Computed values

GFN1-xTB (tight binding) run on TiO2 (space group P3221, trigonal), ε_biax = +1.2% in the (11-20) plane finished: cell volume per atom = 17.2 Å³/atom; vs experiment: unstrained TiO2 (P42/mnm): volume = 10.39 Å³/atom (300 K, diffraction)
TPSS run on YInN2 (space group R-3m, rhombohedral) finished: theoretical direct gap Eg,dir = 1.759 eV